Simulation summary

crystal  symmetry  system  method  remark  result  measured
hexagonal ordered Ge0.5Sn0.5O2  P63mc, hexagonal  -  r²SCAN  -  atomic volume 24.4 Å^3/atom  -
monoclinic bismuth antimonide Bi3Sb  Cm, monoclinic  -  MACE-MPA-0 (machine-learned potential)  -  atomic volume 35.9 Å^3/atom  -
4H-ZnS  -  -  PBE+D3(BJ)  -  calculated energy band gap 2.04 eV  band gap 3.85 eV (4H)
tetragonal intermetallic Ni12HgAl3  P4/mmm, tetragonal  -  LDA  -  electronic DOS in a window of about ±0.4 eV centered on the Fermi energy 1.037 states/eV per atom; spin polarisation near the Fermi level -20.42 %; largest single-site spin moment (m_max) 0.213 μB  -
willemite-II Si3N4  -  -  PBE0@PBE  -  calculated energy band gap 6.24 eV  Si3N4 (c (cubic), Fd-3m): band gap 4.8 eV
trigonal ordered Mg0.5Cd0.5Ca4Se5  P3m1, trigonal  -  GGA-PBEsol  -  electron band mass 0.40 m_0  -
rhombohedral ordered Sn0.5Ge0.5  R-3m, rhombohedral  +1.5% strain applied along the [11-20] axis  PET-MAD-S 1.6 (machine-learned potential)  -  total energy per atom referenced to zero strain 1.430 meV per atom; axial stress under uniaxial loading (tensile positive) 1.056 GPa  -
monoclinic CO2  C2/c, monoclinic  -  GGA-PBEsol  -  atomic volume 7.7 Å^3/atom  CO2 (Pa-3): volume 14.82 Å³/atom (150 K, diffraction)
InN  F-43m  -2% uniaxial strain along [111]  LDA  -  total energy per atom referenced to zero strain 3.983 meV per atom; axial stress under uniaxial loading (tensile positive) -4.091 GPa  -
rock-salt TaC  Fm-3m  +1.5% uniaxial strain along [001]  GGA-PBEsol  -  lowest ω_opt(Γ) (< 0 if imaginary) 511.6 cm^-1  -
rhombohedral scandium aluminum oxide ScAl3O6  R3, rhombohedral  -  GGA-PBEsol  doubtful  orientationally averaged effective hole mass (harmonic average) 1.026 m_0  -
monoclinic intermetallic In2Ag3Bi2  C2/m, monoclinic  -  LDA  -  electronic DOS in a window of about ±0.2 eV centered on the Fermi energy 0.346 states/eV per atom  -
orthorhombic lead zirconium niobium oxide Pb3ZrNb2O9  Cmmm, orthorhombic  +1.6% isotropic strain within the (001) plane  GGA-PBEsol  -  atomic volume 13.8 Å^3/atom  -
pyrite-type RuS2  -  -  LDA  -  calculated min. direct gap 0.908 eV  smallest direct gap 1.85 eV
rhombohedral magnesium cobalt titanium oxide MgCoTi2O6  R3, rhombohedral  +1.2% strain applied along the [1-100] axis  LDA+U  -  largest single-site spin moment (m_max) 2.688 μB  -
anatase TiO2  I41/amd, tetragonal  -  r²SCAN  -  electron band mass 0.65 m_0  electron mass 1 m_e (anatase, single crystal)
orthorhombic MgPb2S2Se  Imm2, orthorhombic  -3% isotropic strain within the (001) plane  GGA-PBEsol  -  atomic volume 23.2 Å^3/atom  -
monoclinic ordered MoSi0.5Ge1.5  Pm, monoclinic  +1% isotropic strain within the (001) plane  r²SCAN  -  maximum first-shell Si–neighbour separation r_max 3.045 Å; out-of-plane strain normal to (001) -0.475 %  -
orthorhombic zinc tin nitride ZnSnN2  Ima2, orthorhombic  -  GGA-PBEsol  -  atomic volume 13.7 Å^3/atom  -
Zn2SeTe  P3m1  +1% biaxial strain in the (0001) plane  PBEsol+D3  -  lowest ω_opt(Γ) (< 0 if imaginary) 39.24 cm^-1  -
trigonal GaAl2As2Sb  P3m1, trigonal  -  GGA-PBEsol  -  calculated energy band gap 0.00 eV  -
monoclinic sodium cobalt oxide Na2Co2O3  P21/c, monoclinic  -  r²SCAN  -  magnetic moment 0.00 μ_B/atom  -
B2 CaCd  -  -  r2SCAN+rVV10  -  electronic DOS in a window of about ±0.4 eV centered on the Fermi energy 0.608 states/eV per atom  -
cubic intermetallic Ag2CoAl  Fm-3m, cubic  -  r2SCAN+rVV10  doubtful: it includes the strain energy of another functional's geometry  E_form 0.24 eV per atom  -
rhombohedral GeHgTe2  R-3m, rhombohedral  -  PET-MAD-S 1.6 (machine-learned potential)  -  lowest ω_opt(Γ) (< 0 if imaginary) 14.22 cm^-1  -
CdAs2SnS6  -  two-dimensional (2D) nanosheet  GGA-PBE  -  calculated min. direct gap 1.463 eV  -
cubic manganese titanium oxide MnTi2O4  Fd-3m, cubic  [110] axis strained by +1.5%, remaining dimensions unchanged  GGA-PBEsol  -  magnetic moment 0.53 μ_B/atom  -
Ti2PN  P4/mmm  at 3 GPa  GGA-PBE  -  volumetric change -1.659 %  -
trigonal Cd5HgS2Se4  P3m1, trigonal  +0.8% isotropic strain within the (0001) plane  PET-OMAD-S (machine-learned potential)  -  total energy per atom referenced to zero strain 0.951 meV per atom; mean in-plane normal stress in the tension-positive convention 0.679 GPa  -
rhombohedral InAlNSb  R3m, rhombohedral  -  revPBE+D3  doubtful  avg. Fermi velocity vF 4.316 10⁵ m/s  -
As2Te  P4/nmm  -  PBE+D3(BJ)  -  density 6.282 g/cm³; mean nearest-neighbor separation 2.611 Å; cell parameter a 3.904 Å; c lattice constant 9.624 Å; mean As-site bond distance (CN = 4) 2.729 Å  -
monoclinic scandium indium nitride Sc2InN3  C2/m, monoclinic  -0.75% strain applied along the [001] axis  GGA-PBEsol  -  atomic volume 11.6 Å^3/atom  -